Calculated properties

cubic Sc3Ga5O12 (space group Ia-3d, No. 230)
functional: DFT-r2SCAN
modulus of rigidity: 86 GPa
Young's modulus of elasticity: 223 GPa

rhombohedral MgCN2 (space group R-3m, No. 166)
functional: DFT-r2SCAN
density: 2.46 g cm⁻³
decomposition energy (negative if stable): -317 meV/atom
cohesive energy per atom: 5.48 eV atom⁻¹

orthorhombic CaNbO3, (100) slab
functional: DFT-PBEsol
surface energy: 1.38 J/m2

tetragonal La2Au2Cd (space group P4/mbm, No. 127), (100) slab
functional: DFT-r2SCAN
E_vac − E_F: 3.60 eV

monoclinic Ta2TeS2 (space group P21/m, No. 11)
functional: DFT-r2SCAN
heat of formation: -0.91 eV atom⁻¹

Au2I3Cl (space group P-1), (011) surface
functional: r2SCAN+rVV10
ionization energy: 6.01 eV

trigonal Ba2MnF6 (space group P-3m1, No. 164)
functional: derived from the RPA on the spins' coupling (on r2SCAN+U's orbitals)
remark: too small to rank the orders
absolute RPA energy difference between the ferromagnetic state and the lowest-energy competing magnetic order: 0.4 meV per magnetic atom

hexagonal Mg3BN3 (space group P63cm, No. 185)
functional: DFT-r2SCAN
V/N: 12.4 Å3/atom
measured: Mg3BN3 (P63/mmc): volume = 12.46 Å³/atom (diffraction)

lepidocrocite (FeO2H) (space group Cmcm, No. 63)
functional: r2SCAN+U+rVV10
calculated direct gap E_g^dir: 2.32 eV

orthorhombic Sr2CaAsN (space group Imma, No. 74)
functional: diffusion Monte Carlo on cohesion (with LDA's fixed nodes, against r2SCAN+rVV10)
ΔE_coh (DMC − DFT): -0.34 eV atom⁻¹

tetragonal GaAlBi2 (space group I-42d, No. 122)
functional: r2SCAN+rVV10
V/N: 31.7 Å3/atom

hexagonal Zr3Ti2Ga3 (space group P63/mcm, No. 193)
functional: DFT-r2SCAN
heat of formation: -0.59 eV atom⁻¹

trigonal Li2CeN2 (space group P-3m1, No. 164)
functional: DFT-HSE06
calculated direct gap E_g^dir: 2.80 eV

La2CuFeO6 (space group P21/c)
functional: DFT-HSE06
calculated direct gap E_g^dir: 1.60 eV

tetragonal Ge3Si (space group P-4m2, No. 115)
functional: DFT-HSE06
calculated band gap: 0.91 eV

hexagonal LaRhIn (space group P-62m, No. 189), without spin polarization
functional: DFT-r2SCAN
heat of formation: -0.81 eV atom⁻¹

In2SnO5 (space group Pnnm)
functional: DFT-r2SCAN
net magnetization: 0.00 μ_B/atom

tetragonal LiZrSn (space group P4/nmm, No. 129)
functional: the RPA on a second structure type (on r2SCAN's orbitals)
RPA relative energy of the half-Heusler phase: 397 meV/atom
unsigned energy difference vs. the MgAgAs-type half-Heusler structure (RPA): 397 meV/atom

palmierite-type Ba3Nb2O8
functional: r2SCAN+rVV10
modulus of rigidity: 29 GPa
Young's modulus of elasticity: 79 GPa

BaPt2Pb2 (space group P21/m)
functional: DFT-r2SCAN
heat of formation: -0.65 eV atom⁻¹

trigonal K3YSb2O6 (space group P-3m1, No. 164)
functional: DFT-HSE06
calculated band gap: 3.86 eV

orthorhombic Gd3AlO6 (space group Cmc21, No. 36), (110) slab
functional: DFT-r2SCAN
ionization energy: 5.11 eV

YP5 (space group P21/m)
functional: DFT-HSE06
calculated band gap: 0.70 eV

Sr3(BO3)2 (space group R-3c)
functional: DFT-r2SCAN
net magnetization: 0.00 μ_B/atom

tetragonal Ag3SiTe4 (space group I-42m, No. 121)
functional: the RPA on the volume (on r2SCAN's orbitals)
V_0 (RPA): 30.16 Å3/atom

monoclinic La2IrO6 (space group P21/c, No. 14)
functional: DFT-r2SCAN
modulus of rigidity: 38 GPa
Young's modulus of elasticity: 99 GPa

B3 BeSe
functional: diffusion Monte Carlo on cohesion (with LDA's fixed nodes, against r2SCAN+rVV10)
ΔE_coh (DMC − DFT): -0.26 eV atom⁻¹

BaFe12O19 (space group P63/mmc)
functional: r2SCAN+U
heat of formation: -1.81 eV atom⁻¹

cubic Co2MnSn (space group F-43m, No. 216), (211) slab
functional: DFT-r2SCAN
surface energy: 1.18 J/m2

monoclinic Mn9Co4Ga11 (space group C2/m, No. 12)
functional: DFT-r2SCAN
remark: the magnetic order is undecided
net magnetization: 0.00 μ_B/atom

tetragonal TiVCu (space group P4/nmm, No. 129)
functional: DFT-r2SCAN
highest magnetic moment on any atom: 1.09 Bohr magnetons
μ_0M_s: 0.00 T
abs((N_↑ − N_↓)/(N_↑ + N_↓)) at E_F: 0.00 %
lowest energy among non-FM spin configurations, referenced to FM: -16 meV per magnetic atom

tetragonal Ce8Gd2O19 (space group P-4m2, No. 115)
functional: a test of r2SCAN+U's magnetic order (no splitting calculated)
remark: not an altermagnet
mean altermagnetic spin-splitting energy calculated with the HSE06 hybrid functional: 0.000 eV